First-principles data

Within DFT (PBE), anatase titanium dioxide (+1% [110] uniaxial strain) is found to have a volume per atom of 11.7 Å3/atom. In experiments on unstrained TiO2 (I41/amd), the volume is 12.01 Å³/atom (diffraction).
ordered Ga$_{0.125}$Al$_{0.875}$As [P$\bar{4}$m2] ((001) in-plane biaxial strain of +3%) was studied in GFN1-xTB (tight binding), where its volume per atom equals 22.4 Å3/atom.
BaO2 [Pnma] (at 1.5 GPa) was studied in r2SCAN meta-GGA, where its longest center-to-vertex distance in the O coordination polyhedron equals 1.465 Å and its volume strain ε$_V$ equals -2.109 %.
Fe$_2$Pt$_3$Ni$_3$ [P$\bar{4}$m2] ((001) in-plane biaxial strain of -2%) was studied in DFT (PBEsol), where its calculated energy band gap equals 0.00 eV.